We ran DFT-r2SCAN on Li3TaO4 [I-42m] and found that its low-frequency dielectric constant is 5.9. When bcc W (under uniaxial strain of +2.25% in the [110] direction, other dimensions fixed) is calculated with DFT-r2SCAN, the electron-phonon resistivity at 300 K is 5.6 uOhm cm. Measurements on unstrained W (Im-3m) find a resistivity of 5.5 μΩ cm (293 K). When B2AsP [P-4m2] is calculated with DFT-HSE06, the computed band gap is 1.81 eV. When Y$_{2}$AgGe (yttrium silver germanide) [Amm2] is calculated with SCAN, the density of states within about 0.2 eV of the Fermi energy is 0.572 states/eV per atom and the average Fermi velocity is 3.048 10⁵ m/s. When B2 CoZr [Pm-3m] is calculated with DFT-r2SCAN (remark: not the ground state), the density is 7.542 g/cc, the average distance from each atom to its closest neighbor is 2.779 Å, the lattice parameter along the a axis is 3.209 Å and the mean Zr-site bond distance (CN = 8) is 2.779 Å. In experiments on it, the density is 7.7 g/cm³ and a = 3.181 Å (CsCl type). We ran SevenNet-l3i5 (machine-learned potential) on SrCu$_{2}$Te$_{2}$ (strontium copper telluride) [P-3m1] (remark: doubtful: the cell is unstable against strain in DFT) and found that its second-order elastic constant C$_{11}$ is 86.74 GPa, its second-order elastic constant C$_{12}$ is 38.09 GPa, its second-order elastic constant C$_{13}$ is 29.82 GPa, its second-order elastic constant C$_{33}$ is 69.63 GPa and its second-order elastic constant C$_{44}$ is -10.39 GPa. When Ti$_{2}$IrB$_{2}$ (titanium iridium boride) [P4/mbm] is calculated with DFT-PBEsol, the bulk modulus is 264 GPa. We ran DSH on K$_{2}$PdBr$_{4}$ (potassium palladium bromide) [I4/mmm] and found that its computed band gap is 4.54 eV. Experimentally, K2PdBr4 (P4/mmm) has an optical gap of 1.82 eV (single crystal, 8 K, optical absorption).